{"compound": "Ti3V2O11", "space_group": "C2/c", "method": "Meep, on r²SCAN+U with the gap of HSE06", "extinction ratio of the wire-grid polariser at a wavelength of 248 nm [dB]": 49.1, "wire-grid polarizer transmittance at 248 nm [%]": 40}
{"compound": "wurtzite AlN", "space_group": "P63mc", "method": "a switching path (energies and Berry phases in r²SCAN)", "intrinsic coercive electric field E_c [MV/cm]": 37.7}
{"compound": "Li2UP2", "space_group": "P-3m1", "system": "(0001) surface", "method": "r²SCAN+rVV10", "surface energy σ [J m⁻²]": 0.51}
{"compound": "Y2Te3", "space_group": "C2/m", "method": "rev-vdW-DF2", "volume per atom [Å³ per atom]": 34.4}
{"compound": "monoclinic BiCs2Sb", "space_group": "P21", "method": "r²SCAN+rVV10", "calculated band gap E_g [eV]": 0.60}
{"compound": "K6CaCl8", "space_group": "Fm-3m", "system": "temperature: 300", "method": "Boltzmann equation in PET-MAD, on a structure that the potential relaxed and DFT didn't", "proportion of lattice thermal conductivity due to interband phonon tunnelling at 300 K (Boltzmann transport, machine-learned interatomic potential) [%]": 20.71, "proportion of heat-carrying phonon scattering due to 4-phonon interactions at 300 K (Peierls-Boltzmann equation, machine-learning force field) [%]": 15.2, "thermal-conductivity-weighted median phonon mean free path at 300 K from the BTE with a machine-learning interatomic potential [nm]": 9.0, "a-axis lattice thermal conductivity at 300 K (BTE, machine-learned potential) [W/mK]": 1.40, "b-axis lattice thermal conductivity at 300 K (machine-learned interatomic potential, phonon BTE) [W/mK]": 1.40, "lattice thermal conductivity along [001] at 300 K obtained by solving the BTE with MLIP force constants [W/mK]": 1.40}
{"compound": "orthorhombic Al3ZnTi2", "space_group": "Cmmm", "method": "r2SCAN", "D_calc [g/cm3]": 4.33, "energy relative to the most stable decomposition products [meV per atom]": -3, "cohesive energy per atom [eV per atom]": 4.04, "electronic DOS g(E_F) [per eV per atom]": 0.46}
{"compound": "tetragonal PtPdS2", "space_group": "P42/m", "method": "HSE06", "calculated band gap E_g [eV]": 0.88}
{"compound": "rhombohedral GaGe2AsTe6", "space_group": "R3", "method": "r²SCAN+rVV10", "shear modulus [GPa]": 16, "Young's modulus E [GPa]": 41}
{"compound": "CaSiN2", "space_group": "Pna21", "system": "(010) surface", "method": "r2SCAN", "surface energy σ [J m⁻²]": 1.61}
{"compound": "orthorhombic ScLa2O3", "space_group": "Immm", "method": "PBEsol", "D_calc [g/cm3]": 6.61, "energy relative to the most stable decomposition products [meV per atom]": 67, "electronic DOS g(E_F) [per eV per atom]": 0.36}
{"compound": "triclinic AlY2TeSeBr3Cl2", "space_group": "P-1", "method": "HSE06", "calculated band gap E_g [eV]": 3.58}
{"compound": "tetragonal NbZrGaO6", "space_group": "I-4", "system": "gap: HSE06, wavelength: 193, period: 100, width: 30, height: 150", "method": "Meep, on r²SCAN with the gap of HSE06", "extinction ratio of the wire-grid polariser at a wavelength of 193 nm [dB]": 39.1, "wire-grid polarizer transmittance at 193 nm [%]": 25}
{"compound": "monoclinic Bi2Mg2Na", "space_group": "C2/m", "method": "LDA", "D_calc [g/cm3]": 5.86, "energy relative to the most stable decomposition products [meV per atom]": 51, "electronic DOS g(E_F) [per eV per atom]": 0.13}
{"compound": "rhombohedral SnInTe2", "space_group": "R-3m", "system": "spin-orbit: if heavy", "method": "Eliashberg theory (on r²SCAN's linear response, with PBEsol's spin-orbit correction)", "isotropic Migdal–Eliashberg critical temperature [K]": 5.2, "anisotropic Eliashberg T_c (r2SCAN, with any spin-orbit correction) [K]": 5.2, "dimensionless e-ph coupling constant": 1.01, "ω_log (r2SCAN, with any SOC correction) [meV]": 7.4, "Sommerfeld constant from r2SCAN with any spin-orbit coupling correction included [mJ/(mol K²)]": 7.90, "r2SCAN London penetration depth λ_L in the clean limit, including any SOC correction [nm]": 61, "lab value": "Sn0.5In0.5Te (alloy, Fm-3m): electron–phonon coupling constant 0.7542 (doped, by McMillan's formula, McMillan formula from Tc and calorimetric Debye temperature)"}
{"compound": "hexagonal Hf3ScB8", "space_group": "P6/mmm", "system": "spin-orbit: if heavy", "method": "the Boltzmann equation for a metal (r²SCAN, scaled by Ziman's formula, with PBEsol's spin-orbit correction)", "Ziman resistivity ρ_e-ph at T = 77 K (r²SCAN plus SOC correction, if any) [μΩ cm]": 0.47}
{"compound": "monoclinic Nb3CaNa2N6", "space_group": "C2/m", "method": "PBEsol", "total magnetic moment per atom [μ_B/atom]": 0.00}
{"compound": "Au3NbTe4", "space_group": "Fmm2", "method": "r²SCAN's bands fitted to HSE06's (with spin-orbit coupling)", "E_g used (HSE06+SOC) [eV]": 0.77}
{"compound": "monoclinic ordered Mg0.75Hg0.25As4", "space_group": "C2", "method": "HSE06", "calculated band gap E_g [eV]": 0.79}
{"compound": "orthorhombic Ga2Ba3N4", "space_group": "Pnna", "method": "Meep, on r²SCAN with the gap of HSE06", "extinction ratio of the wire-grid polariser at a wavelength of 193 nm [dB]": 27.9, "wire-grid polarizer transmittance at 193 nm [%]": 27}
{"compound": "monoclinic ordered Sn0.5Si0.5Te", "space_group": "Cm", "method": "r²SCAN+rVV10", "D_calc [g/cm3]": 5.87, "energy relative to the most stable decomposition products [meV per atom]": 193, "cohesive energy per atom [eV per atom]": 3.32}
{"compound": "orthorhombic Nb5SiSb2", "space_group": "Pnma", "system": "(111) facet", "method": "r²SCAN+rVV10", "surface energy σ [J m⁻²]": 1.57}
{"compound": "Li8NiPd3Si4", "space_group": "P-43m", "method": "r2SCAN", "total magnetic moment per atom [μ_B/atom]": 0.00}
{"compound": "orthorhombic Pd2Rb4PoSe2S", "space_group": "Pmm2", "method": "HSE06", "calculated minimum vertical gap between the valence and conduction bands [eV]": 2.01}
{"compound": "K2TlP7", "space_group": "Cc", "method": "r²SCAN+rVV10", "D_calc [g/cm3]": 3.12, "energy relative to the most stable decomposition products [meV per atom]": 20, "cohesive energy per atom [eV per atom]": 3.23}
{"compound": "monoclinic Zn2Te7O16", "space_group": "C2", "method": "HSE06", "calculated band gap E_g [eV]": 4.31}
{"compound": "cubic BiCaNa", "space_group": "F-43m", "method": "r2SCAN", "ΔH_f [eV per atom]": -0.83}
{"compound": "tetragonal InMg2AgTe4", "space_group": "I-42m", "method": "r²SCAN+rVV10", "ΔH_f [eV per atom]": -0.67}
{"compound": "Li2Zn4O5", "space_group": "I-4", "method": "HSE06", "calculated band gap E_g [eV]": 3.26}
{"compound": "hexagonal PdRb4", "space_group": "P63/m", "method": "r²SCAN+rVV10", "D_calc [g/cm3]": 2.28, "cohesive energy per atom [eV per atom]": 1.43, "electronic DOS g(E_F) [per eV per atom]": 0.557}
{"compound": "La8Cu7O19", "space_group": "P-1", "method": "r²SCAN+U", "K_0 [GPa]": 148}
{"compound": "trigonal VBe4S5", "space_group": "P3m1", "system": "temperature: 300, grain: 20", "method": "r²SCAN+rVV10", "remark": "without scattering by spins", "lattice thermal conductivity along the most conductive direction at 300 K (BTE, r2SCAN) [W/mK]": 24.92, "Tr(κ_L)/3 of the isotopically pure material at 300 K (BTE, r2SCAN functional) [W/mK]": 19.17, "aa component of the lattice thermal conductivity tensor at 300 K (BTE with r2SCAN force constants) [W/mK]": 24.92, "lattice contribution to the thermal conductivity along b at 300 K (Boltzmann transport, r2SCAN meta-GGA) [W/mK]": 24.92, "phonon thermal conductivity along the c axis at 300 K from r2SCAN Boltzmann transport calculations [W/mK]": 6.22}